First-principles data

Nb2VRh (space group P4/mmm), +1.5% biaxial strain in the (001) plane by r²SCAN -> volume 16 Å³ per atom
palmierite-type Ba3Nb2O8 (space group R-3m), -2.4% biaxial strain in the (0001) plane, other dimensions held by r²SCAN -> lowest optical phonon at the zone centre (negative if imaginary) -36.50 cm⁻¹, mean electronic relative permittivity 3.663, long-wavelength refractive index (mean over directions) 1.914, birefringence (extraordinary less ordinary index) 0.030
Li2YSbTe3Se (space group Pm, #6) by r²SCAN -> theoretical band gap 1.1 eV
TaPt (space group Pmma, #51) by GGA-PBEsol -> lowest optical phonon at the zone centre (negative if imaginary) 68.47 cm⁻¹, electron-phonon coupling constant λ 0.421, electrons' mean free path at 300 K 5.949 nm
NiAs-type magnesium oxide by GGA-PBEsol -> theoretical band gap 4.3 eV; vs measured: MgO (Fm-3m): band gap 7.77 eV (reflectance)
Al5N2P3 (space group R3m, #160) by r²SCAN -> volume 16 Å³ per atom
rhombohedral indium monoselenide, applied [1-100]–[0001] shear of +1.5% by HSE06+D3 -> theoretical smallest direct gap 1.220 eV, energy relative to the unstrained cell 0.116 meV/atom, shear stress 0.084 GPa; vs measured: unstrained InSe (rhombohedral, R3m): smallest direct gap 1.35 eV
ScIn3Se6 (space group R3m, #160) by r2SCAN+rVV10 (remark: doubtful: it includes the strain energy of another functional's geometry) -> formation energy -1.0 eV per atom